[MACE-MPA-0 (machine-learned potential)] two-layer pseudowollastonite (calcium metasilicate): mean atomic volume = 14 Å³ per atom; vs observed: volume = 13.27 Å³/atom (diffraction)
[MS-PBEl] calcium scandium titanium oxide (CaSc2TiO6) (R3): mean atomic volume = 12 Å³ per atom
[optPBE-vdW] yttrium carbide (Y3C2) (C2/m): mean atomic volume = 21 Å³ per atom
[PBEsol] NbZn2Ga intermetallic (P4/mmm): mean atomic volume = 15 Å³ per atom
[HSE12s] Al5N2P2Sb (R3m), under uniaxial strain of +0.75% in the [11-20] direction: mean atomic volume = 17 Å³ per atom
[SevenNet-l3i5 (machine-learned potential)] CdHe2SnF6 (Fm-3m): mean atomic volume = 15 Å³ per atom
[rev-vdW-DF2] r-BN (R3m): mean atomic volume = 9 Å³ per atom; vs observed: BN (F-43m): volume = 5.91 Å³/atom (diffraction)
[r2SCAN] VCoSi (P-62m): mean atomic volume = 12 Å³ per atom; vs observed: VCoSi (Pnma): volume = 12.23 Å³/atom (293 K, diffraction)
[HSE06] CsCu4P3 (R-3m): mean atomic volume = 19 Å³ per atom
[r2SCAN] BaAuZn2Ga intermetallic (I4mm): mean atomic volume = 22 Å³ per atom
[HSE06] Mo2RuCu intermetallic (Fm-3m): mean atomic volume = 14 Å³ per atom
[PBEsol] TeO3 (R-3c), at 8 GPa: mean atomic volume = 11 Å³ per atom; vs observed: TeO3 (R-3c) at ambient pressure: volume = 11.27 Å³/atom (diffraction)
[r²SCAN+rVV10] Ti2SSeTe2 (Pm): mean atomic volume = 24 Å³ per atom
[HSE06] LaCoSn5 intermetallic (P4/mmm): mean atomic volume = 24 Å³ per atom
[r²SCAN+SOC] cesium cadmium bismuth chloride (CsCdBiCl6) (P312): mean atomic volume = 36 Å³ per atom
[PBEsol] Ga2AlPSb2 (I-4m2): mean atomic volume = 26 Å³ per atom